DFT results

BaNd2Ti3O10 (space group P21/m, no. 11) was studied in r2SCAN+D4 (remark: it relaxed far from the starting structure), where its formation energy equals -3.59 eV per atom.
Within r2SCAN+D4, B2 LuIr (space group Pm-3m) is found to have a net magnetic moment of 0.00 μB per atom.
tungsten oxide tetrafluoride (WOF4) (space group P-1, no. 2) was studied in r2SCAN+rVV10, where its theoretical least direct gap equals 4.85 eV.
Within BLYP, tetragonal iron monotelluride (space group P4/nmm, no. 129) (remark: it relaxed far from the starting structure) is found to have a spin moment of Fe of 2.49 μB. When it is measured, the ordered moment is 2 μB (for Fe, approximate, slightly off-stoichiometric).
rock-salt lutetium mononitride was studied in rev-vdW-DF2, where its volume equals 13.3 Å³ per atom. As measured, it has a volume of 13.53 Å³/atom (diffraction).
K2Ca(CO3)2 (space group R-3m) was studied in LAK, where its formation energy equals -2.21 eV per atom.
Within rVV10, rock-salt rubidium hydride is found to have a volume of 26.1 Å³ per atom. Experiment gives it a volume of 27.35 Å³/atom (298 K, diffraction).
Heusler Pd2TiSn (space group Fm-3m) was studied in PET-MAD (a learned potential that was trained on r2SCAN), at its own relaxed structure and not DFT's, where its volume equals 16.6 Å³ per atom.
Within BEEF-vdW, alpha-arsenic(III) telluride (space group C2/m, no. 12) is found to have a bulk modulus of 16 GPa. When it is measured, the bulk modulus is 24 GPa (powder, high-pressure X-ray diffraction).
Within r2SCANh, cesium hexaiodostannate(IV) (Cs2SnI6) (space group Fm-3m, no. 225) (remark: without LO-TO splitting) is found to have a highest zone-center phonon frequency of 162 cm⁻¹.
KCu3S2 (space group C2/m, no. 12) (structure relaxed at the r²SCAN level) was studied in B3LYP, where its theoretical least direct gap equals 1.97 eV. Experiment gives it a band gap of 1.46 eV (powder, UV-vis absorption).
hexagonal niobium disilicide was studied in OFR2, where its lattice constant a equals 4.787 Å and its lattice constant c equals 6.578 Å. In experiments on NbSi2 (P6222), a = 4.791, c = 6.588 Å (CrSi2 type).
Within rVV10, rubidium hexafluorozirconate (Rb2ZrF6) (space group P-3m1, no. 164) is found to have a lattice constant a of 6.134 Å and a lattice constant c of 4.759 Å. When it is measured, a = 6.16, c = 4.82 Å (diffraction).
Within optB86b-vdW, wurtzite zinc(II) sulfide (space group P63mc, no. 186) is found to have a lattice constant a of 3.814 Å and a lattice constant c of 6.264 Å. As measured, it has a = 3.823, c = 6.256 Å (2H wurtzite, pure end member of linear composition fit).
B1 thorium monocarbide was studied in vdW-DF2, where its lattice constant a equals 5.474 Å. In the lab, it shows a = 5.338 Å (NaCl type).
Within rVV10, AuCd-type MoPt is found to have a lattice constant a of 4.548 Å, a lattice constant b of 2.779 Å and a lattice constant c of 5.015 Å. Experimentally, it has a = 4.475, b = 2.729, c = 4.914 Å (on the paper's own axes).
Within r2SCAN+D3, EuPd2Si2 (space group I4/mmm, no. 139) (remark: without LO-TO splitting) is found to have a highest zone-center phonon frequency of 374 cm⁻¹. Experimentally, it has a highest zone-centre phonon of 339 cm⁻¹ (tetragonal ThCr2Si2-type, single crystal, 300 K, Raman scattering).
Within HSE06, scheelite calcium tungsten oxide is found to have a volume of 13.1 Å³ per atom. As measured, it has a volume of 13.02 Å³/atom (298 K, diffraction).
Ca2MgSi2O7 (space group P-421m) was studied in HSEsol, where its lattice constant a equals 7.775 Å and its lattice constant c equals 4.952 Å. Experiment gives it a = 7.843, c = 5.01 Å (akermanite (melilite type)).
SrCd2Sb2 (space group P-3m1, no. 164) was studied in r2SCAN, where its volume equals 30.8 Å³ per atom. Experiment gives it a volume of 30.04 Å³/atom (diffraction).
Within revPBE, B2 cesium bromide is found to have a formation energy of -1.73 eV per atom. When it is measured, the formation enthalpy is -395 kJ/mol (298 K).
Within r2SCAN-L, cubic boron arsenide is found to have a theoretical least direct gap of 3.28 eV. When it is measured, the smallest direct gap is 4.12 eV (zinc blende, 300 K, spectroscopic ellipsometry).
Cr3Si (space group Pm-3n) was studied in PET-OMATPES (a learned potential that was trained on r2SCAN), at its own relaxed structure and not DFT's, where its formation energy equals -0.34 eV per atom. As measured, Cr3Si (Pm-3n) has a formation enthalpy of -30 kcal/mol (298 K).
Within BLYP, γ-CuI (space group F-43m) (remark: of the electrons alone, at long wavelengths) is found to have a refractive index of 2.47 and a birefringence of 0.000. In experiments on it, the refractive index is 2.345 (marshite, at 589 nm).
Within r2SCAN, Reuss's bound, as under hydrostatic pressure, CuMnO2 (space group C2/m) is found to have a bulk modulus of 111 GPa. Experimentally, CuMnO2 (C2/m) has a bulk modulus of 116 GPa (monoclinic distorted delafossite, powder, synchrotron XRD in diamond anvil cell).
cubic indium(III) phosphide (space group F-43m, no. 216) was studied in PBE+D3, where its formation energy equals -0.20 eV per atom. Measurements on InP (F-43m) find a formation enthalpy of -75 kJ/mol (298 K, thermochemical tables).
Within HSE06, Ba2In2Se5 (space group Pbca, no. 61) is found to have a theoretical band gap of 2.37 eV.
diamond cubic silicon (space group Fd-3m, no. 227) (structure relaxed at the r²SCAN level) was studied in G₀W₀@r2SCAN, where its theoretical least direct gap equals 3.39 eV. Measurements on it find a smallest direct gap of 3.4 eV (diamond, approximate).
Within RPA, YAu2 (space group I4/mmm) (on the r2SCAN structure) is found to have a cohesive energy of 4.50 eV per atom.
perovskite NGO was studied in revPBE (remark: the highest polar mode's), where its TO phonon at Γ equals 532 cm⁻¹.
Within rVV10, Cr2GaC (space group P63/mmc) (remark: in its own antiferromagnetic order) is found to have a net magnetic moment of 0.00 μB per atom.
Within vdW-DF2, hcp holmium is found to have an isotropic shear modulus of 25.6 GPa, an isotropic Young's modulus of 64.1 GPa, an isotropic Poisson's ratio of 0.250, an elastic constant C11 of 75.0 GPa, an elastic constant C12 of 24.0 GPa and an elastic constant C13 of 26.0 GPa. As measured, it has a shear modulus of 26.7 GPa (low reliability), a Young's modulus of 64.8 GPa (hexagonal), a Poisson's ratio of 0.234 (single crystal, Hill average of measured single-crystal constants), a C11 of 76.5 GPa (single crystal), a C12 of 26.1 GPa (hcp, 300 K) and a C13 of 21 GPa (single crystal).